Simulation summary

Compound	Space group	Method	Calculated least direct gap slope with log volume [eV]	Hydrostatic bulk modulus [GPa]	measured
lanthanum aluminium oxide	Cmcm, No. 63	r2SCAN	-3.12	117	LaAlO3 (rhombohedral perovskite, R-3c): bulk modulus 177 GPa (XRD)
Al2SbP	P-4m2	r²SCAN+rVV10	0.90	71.5	-
PdBaTe	I4₁md, No. 109	r²SCAN+rVV10	-2.88	58.8	-
Ga₂ZnTe₂S₂	P1, No. 1	r²SCAN+rVV10	-3.96	43.6	-
SnCo₄Se₈	F4̄3m, No. 216	r2SCAN	-1.55	67.6	-
Ba3LaInW2O12	R3m	r2SCAN	-4.85	131	-
hexagonal lanthanum tribromide	-	r²SCAN+rVV10	-1.45	31.8	-
niobium dioxide fluoride	Cc, No. 9	r2SCAN	-6.09	15.9	NbO2F (alloy, Pm-3m): bulk modulus 24.8 GPa (synchrotron X-ray diffraction in a diamond anvil cell)